Computed values

- In6Se5S (Cm): PBE+D3(BJ) mean interlayer distance 8.269 angstrom
- W2MoSi6(010) surface (Fmmm), slab thickness = 7.9 Å: DFT (PBE) mean distance to the closest neighbouring atom 2.549 angstrom, slab thickness between the outermost nuclei 6.362 angstrom, shortest interatomic distance 2.534 angstrom
- ordered AlP0.5As0.25Sb0.25 (R3m): HSE06 hybrid DFT theoretical energy band gap 0.96 eV
- ZB GaAs(110) surface, slab thickness = 16.1 Å: DFT (PBEsol) VBM depth below vacuum 4.92 eV [measured: ionisation energy = 5.47 eV ((110) face, 300 K, photoelectric threshold)]
- ordered LiTa0.5Nb0.5O3 (R3), neutral O_i center, supercell of 40 atoms: DFT (PBE) max. displacement of host atoms 0.767 angstrom
- quartz-type GeO2, neutral V_Ge center, supercell of 27 atoms: DFT-LDA theoretical maximum gap around the Fermi energy 1.484 eV, theoretical highest occupied to lowest unoccupied eigenvalue gap 0.085 eV [measured: undoped GeO2 (hexagonal, quartz type, P3121): band gap = 6.6 eV]
- Ga2Al3NP4(010) surface (Cm), slab thickness = 3.7 Å: DFT (PBEsol) mean distance to the closest neighbouring atom 2.104 angstrom, slab thickness between the outermost nuclei 2.902 angstrom, shortest interatomic distance 1.800 angstrom
- TiSiO4 (F-43m): PBEsol+U (remark: doubtful: the cell's symmetry or starting geometry may have kept it from a lower structure) mean atomic volume 20.9 Å^3/atom
- ordered In0.5Ga0.25Al0.25P(010) surface (Cm), slab thickness = 10.0 Å: DFT (PBE) electron affinity (EA) 3.83 eV
- 4H-SnS2, N_S center (site 1 of 2), 1 of 16 replaced: HSE06 hybrid DFT theoretical highest occupied to lowest unoccupied eigenvalue gap 1.536 eV, net μ_spin per cell 1 Bohr magnetons, highest spin magnetic moment among all atomic sites 0.604 Bohr magnetons
- PtCuAl3(11-20) surface (P3m1), slab thickness = 4.2 Å: DFT (PBE) vacuum work function 4.64 eV
- ordered Ta0.5Nb0.5C (P-6m2): DFT (PBE) total density of states (TDOS) at EF 0.440 states/eV per atom, mean Fermi velocity ⟨vF⟩ 6.191 10⁵ m/s
- Hf2Zr2C3 (R3m), neutral V_Hf center (site 1 of 2), vs. pure elements, 28 atoms/cell: PET-MAD-S 1.6 (machine-learned potential) defect formation energy 7.02 eV
- H4FeMnO4 (P2/m), two-dimensional (2D) nanosheet, 2 layers thick: r2SCAN+rVV10 (remark: not the ground state) theoretical energy band gap 0.25 eV
- Ge2SSe (P21/m): HSE06 hybrid DFT theoretical energy band gap 1.75 eV [measured: Ge2SSe (alloy, Pnma): band gap = 1.28 eV (optical absorption)]
- HfMoN2 (P3m1), neutral V_N center, supercell of 36 atoms: r2SCAN+SOC electronic density of states near the Fermi level (within about 0.4 eV) 0.420 states/eV per atom